Calculated properties

M11 predicts that Au2HgSiS3Se (#8) (remark: doubtful) has a calculated direct band gap of 5.453 eV.

r2SCAN+rVV10 predicts that NaLi3PtO4 (#8) (Cm order with 58% unlike pairs) has a mean atomic volume of 11.2 Å^3/atom.

MACE-MPA-0 (machine-learned potential) gives V7Cu (#139) a bulk elastic modulus of 158 GPa.

GGA-PBEsol gives Mn2SeTe (#59) (remark: not the ground state) a R(589 nm) of 25.12 %, a real refractive index (589 nm) of 2.335, a k at 589 nm of 1.162, a real refractive index (193 nm) of 1.574 and a k at 193 nm of 1.591.

GGA-PBEsol gives VRe8 (#139) a crystal density of 19.67 g/cm^3, a mean nearest-neighbour (NN) spacing of 2.632 Å, a cell parameter a of 9.246 Å, a c of 3.043 Å and a mean Re-site bond distance (CN = 8) of 2.664 Å.

rVV10 gives C18H12N2S2 (#5) a mean atomic volume of 10.7 Å^3/atom. Experiment gives it a volume of 11.02 Å³/atom (100 K, diffraction).

rVV10 gives Sn3HfSSe7 (#8) a lowest optical phonon frequency at Γ (imaginary shown as negative) of 21.91 cm^-1.

GGA-PBEsol gives Rb2LiCrH6 (#164) (remark: without LO-TO splitting) a maximum zone-center phonon frequency (no LO-TO splitting) of 1502 cm^-1.

GGA-PBEsol predicts that Hf4CO (#25) has a mean atomic volume of 15.5 Å^3/atom.

r2SCAN+SOC predicts that V3Sb2 (#166) (remark: doubtful: it includes the strain energy of another functional's geometry) has a formation energy of -0.21 eV/atom.

SevenNet-l3i5 (machine-learned potential) gives MnAg3 (#221) (remark: not the ground state) a G_VRH of 23.79 GPa, an E_VRH of 66.22 GPa, an elastic stiffness c11 of 121.9 GPa, an elastic stiffness c12 of 92.36 GPa, an elastic stiffness c44 of 32.71 GPa and a Hill-averaged Poisson ratio of 0.392.

CAM-B3LYP predicts that YLiO2 (#194) has a calculated direct band gap of 8.021 eV.

HSE predicts that wurtzite InSb has a mean atomic volume of 35.0 Å^3/atom. Measurements on InSb (F-43m) find a volume of 33.98 Å³/atom (diffraction).

r²SCAN predicts that Cs2MgSi (#63) (remark: doubtful: it includes the strain energy of another functional's geometry) has a formation energy of 0.00 eV/atom.

HSE gives MgLaPd4In2 (#166) an electronic density of states near the Fermi level (within about 0.2 eV) of 0.363 states/eV per atom.

HSE12 predicts that Ti2ZrRuN4 (#187) (at 6 GPa) has a calculated band gap Eg of 0.00 eV.

TASK predicts that HgO (P3221) has a calculated band gap Eg of 2.13 eV. As measured, HgO (Pnma) has a band gap of 2.2 eV (at an unstated temperature).

HSE gives FePt2Mn (#47) (remark: not the ground state; doubtful: it relaxed to a cell whose proportions differ from the given one's by over 8%) a mean atomic volume of 14.8 Å^3/atom.

GGA-PBEsol gives BaSc2Te4O12 (#2) a median energy of optical excitations of 6.771 eV.

LDA gives Xe (Fm-3m) an electron band mass of 0.33 m0.

HSE predicts that BaZrN2 (#129) (+1.5% uniaxial strain along [001]) has a cell parameter a of 4.134 Å, a c of 8.530 Å, a crystal density of 5.846 g/cm^3, a mean nearest-neighbour (NN) spacing of 2.247 Å, a shortest center-to-vertex distance in the N coordination polyhedron of 1.993 Å and a largest N–ligand distance in the first coordination shell of 2.200 Å. In experiments on unstrained BaZrN2 (P4/nmm), a = 4.161, c = 8.392 Å (powder, diffraction).

HSE12s predicts that ScU3Cu8Si8 (I4mm) has a calculated band gap Eg of 0.00 eV.

GGA-PBEsol predicts that Ta7Co (#200) (-0.75% biaxial strain in the (001) plane) has an electronic density of states near the Fermi level (within about 0.2 eV) of 0.993 states/eV per atom, an E(ε) − E(0) of 2.327 meV/atom and a ⟨σ∥⟩ (tension positive) of -2.908 GPa.

GGA-PBEsol gives MnFe3Ni12 (#123) (-0.5% uniaxial strain along [110]) a mean atomic volume of 10.6 Å^3/atom.